DFT results

DFT (PBEsol) gives Fe$_5$Co$_6$Pt$_2$Ni (P4mm, no. 99) (under uniaxial strain of -1.5% in the [110] direction) a cell volume per atom of 11.4 Å³ per atom.

DFT (PBEsol) gives TiTaAl$_4$ (Imma, no. 74) a cell volume per atom of 15.7 Å³ per atom.

rev-vdW-DF2 gives SbB$_2$N$_3$ (Fmm2, no. 42) a cell volume per atom of 11.2 Å³ per atom.

DFT-LDA gives Fe2CoCu (P2/m) (+1.2% biaxial strain in the (001) plane) a cell volume per atom of 10.9 Å³ per atom.

GFN1-xTB (tight binding) gives GaAl$_4$P$_5$ (Cm, no. 8) (-2% equibiaxial strain in (001)) a cell volume per atom of 21.1 Å³ per atom.

DFT (PBE) predicts that HgZnSe$_2$ (R3m, no. 160) has a cell volume per atom of 27.0 Å³ per atom.

As measured, CaTiO3 (Pnma) at ambient pressure has a volume of 11.17 Å³/atom (diffraction). DFT (PBEsol) gives cubic CaTiO$_3$ (Pm$\bar{3}$m, no. 221) (under 16 GPa) a cell volume per atom of 10.6 Å³ per atom.

Experiment gives GeZrO4 (I41/a) a volume of 10.41 Å³/atom (diffraction). DFT (PBEsol) gives GeZrO$_4$ (Cmmm, no. 65) a cell volume per atom of 11.1 Å³ per atom.